Computed values

| compound | symmetry | case | functional | result | measured |
|---|---|---|---|---|---|
| trigonal IrOTe | P3m1 | - | PBE | stiffness matrix element C13 36.83 GPa; stiffness matrix element C33 54.68 GPa; stiffness matrix element C44 15.21 GPa; Poisson's ratio from the Hill-averaged bulk and shear moduli 0.424; longitudinal sound speed in the polycrystalline material 2.636 km/s; transverse wave speed cT in a polycrystalline solid 0.955 km/s | - |
| trigonal HfZrSn₂S₈ | P3m1 | - | PBE+D3(BJ) | stiffness matrix element C13 10.42 GPa; stiffness matrix element C33 36.32 GPa; stiffness matrix element C44 8.46 GPa; Poisson's ratio from the Hill-averaged bulk and shear moduli 0.244 | - |
| trigonal Al₃P₂As | P3m1 | - | PBEsol | stiffness matrix element C13 43.71 GPa; stiffness matrix element C33 157.6 GPa; stiffness matrix element C44 38.36 GPa; Poisson's ratio from the Hill-averaged bulk and shear moduli 0.274; Vickers hardness (empirical model) 6.583 GPa; longitudinal sound speed in the polycrystalline material 7.022 km/s | - |
| tetragonal CoAl₃ | P4/mmm | - | LDA | stiffness matrix element C13 65.25 GPa; stiffness matrix element C33 168.3 GPa; stiffness matrix element C44 7.53 GPa; Poisson's ratio from the Hill-averaged bulk and shear moduli 0.371 | - |
| tetragonal Al₂AsSb | P4̄m2 | - | r²SCAN+D3(BJ) | stiffness matrix element C13 49.30 GPa; stiffness matrix element C33 101.7 GPa; stiffness matrix element C44 48.55 GPa; Poisson's ratio from the Hill-averaged bulk and shear moduli 0.260; Vickers hardness (empirical model) 5.762 GPa; longitudinal sound speed in the polycrystalline material 5.394 km/s | - |
| anti-NiAs-type NbN | - | - | optB88-vdW | stiffness matrix element C13 155.8 GPa; stiffness matrix element C33 752.0 GPa; stiffness matrix element C44 248.5 GPa; Poisson's ratio from the Hill-averaged bulk and shear moduli 0.263; longitudinal sound speed in the polycrystalline material 8.173 km/s; transverse wave speed cT in a polycrystalline solid 4.636 km/s | NbN (hexagonal epsilon-NbN, P63/mmc): Poisson's ratio 0.272 (ceramic, 300 K, ultrasonic interferometry), longitudinal speed of sound 8.77 km/s (ceramic, 300 K, ultrasonic interferometry), transverse speed of sound 4.91 km/s (ceramic, 300 K, ultrasonic interferometry) |
| trigonal TaS₂ | P3̄m1 | at the lattice parameters of HfS₂ | LDA | stiffness matrix element C13 1.17 GPa; stiffness matrix element C33 32.54 GPa; stiffness matrix element C44 18.78 GPa; Poisson's ratio from the Hill-averaged bulk and shear moduli 0.099 | - |
| tetragonal TiCoPtAl | P4mm | - | PBEsol | stiffness matrix element C13 161.3 GPa; stiffness matrix element C33 292.0 GPa; stiffness matrix element C44 63.80 GPa; Poisson's ratio from the Hill-averaged bulk and shear moduli 0.418 | - |
| tetra-auricupride (AuCu) | - | - | PBE | stiffness matrix element C13 127.2 GPa; stiffness matrix element C33 155.0 GPa; stiffness matrix element C44 54.51 GPa; isotropically averaged Drude plasma energy 8.054 eV; intraband plasma frequency ωp (E ∥ ab) 8.008 eV; bare c-axis plasma frequency ωp,c 8.147 eV | - |
| hexagonal KSr₂AsI₂ | P6̄m2 | - | PBE | stiffness matrix element C13 9.15 GPa; stiffness matrix element C33 45.58 GPa; stiffness matrix element C44 11.04 GPa | - |
| rhombohedral Rb₄HgP₂ | R3̄m | - | PBEsol | stiffness matrix element C13 7.74 GPa; stiffness matrix element C33 38.37 GPa; stiffness matrix element C44 5.29 GPa; Poisson's ratio from the Hill-averaged bulk and shear moduli 0.294; longitudinal sound speed in the polycrystalline material 2.669 km/s; transverse wave speed cT in a polycrystalline solid 1.443 km/s | - |
| tetragonal Na₄LiH₅ | I4/mmm | - | r²SCAN | stiffness matrix element C13 12.61 GPa; stiffness matrix element C33 52.03 GPa; stiffness matrix element C44 26.20 GPa | - |